Benchmark for C15 PrOs2

Volume. Calculations give 19.27 Å³/atom with DFT (PBE), 18.83 Å³/atom with r2SCAN+rVV10, 18.61 Å³/atom with DFT (PBEsol) and 18.98 Å³/atom with DFT (r2SCAN). Experiment gives 18.75 Å³/atom (diffraction).